DFT results

Compound  Symmetry  System  lab value  Theory  Remark  Result
Pd3PbTe4  No. 47  -  -  LDA  doubtful  E_form 0.0 eV atom⁻¹
Mn4N  No. 215  -  Mn4N (Pm-3m): volume = 11.57 Å³/atom (diffraction)  PET-OMat-S (machine-learned potential)  -  average volume per atom 11 A^3/atom
TaHfS2Te2  -  two-dimensional (2D) nanosheet, +1% biaxial strain in its plane  -  r2SCAN  -  avg. NN distance rNN 2.605 Å; geometric thickness (center to center of the outermost atoms) 3.754 Å; smallest first-neighbour distance of tellurium 2.823 Å; longest Te bond length in the first coordination shell 2.875 Å
V2ZnLi2O7  No. 113  -  -  PBE+U  -  average volume per atom 16 A^3/atom
BiFeSrBaO6  No. 216  -  -  HSE03  not the ground state  theoretical bandgap energy 0.0 eV
PtCu4  R-3m  +1.5% biaxial strain in the (0001) plane  -  r2SCAN  -  unit-cell edge length a 2.676 Å; cell length c 30.86 Å; theoretical density 11.70 g cm⁻³; avg. NN distance rNN 2.537 Å; smallest first-neighbour distance of copper 2.503 Å; longest Cu bond length in the first coordination shell 2.676 Å
PtIrGeSi  No. 11  -4.5% uniaxial strain along [010]  -  MACE-MPA-0 (machine-learned potential)  -  average volume per atom 15 A^3/atom
Sn2GeSe6  -  sheet  -  PBEsol  without LO-TO splitting  maximum zone-center phonon frequency (no LO-TO splitting) 275 cm⁻¹
α-CsPbI3  Pm-3m  -  -  r2SCAN  -  hole effective mass mh* harmonically averaged over directions 0.155 m0
Al2InSc2N5  No. 166  R-3m order with 25% unlike pairs  -  PBEsol  -  E_form -1.3 eV atom⁻¹
GaCu2Co  No. 99  -  -  WC  -  net magnetic moment μ 0.1 Bohr magnetons per atom
RhHfGe  No. 189  at 4 GPa  -  SCAN  -  density of states N(E) averaged over approximately EF ± 0.2 eV 0.568 states/eV per atom
CrNb2N3  No. 71  -  -  WC  -  theoretical bandgap energy 0.0 eV
CuP2  No. 14  +0.5% biaxial strain in the (010) plane  unstrained CuP2 (P21/c): volume = 16.14 Å³/atom (diffraction)  PBE  -  average volume per atom 16 A^3/atom
InGaAl2N4  Aem2  -  -  LDA  doubtful: it includes the strain energy of another functional's geometry  E_form -1.1 eV atom⁻¹
Co7Mo3Nb2W  No. 160  +1.5% biaxial strain in the (11-20) plane, other dimensions held  -  MACE-MPA-0 (machine-learned potential)  -  strain energy Es 8.940 meV per atom; mean in-plane stress (negative in compression) 7.028 GPa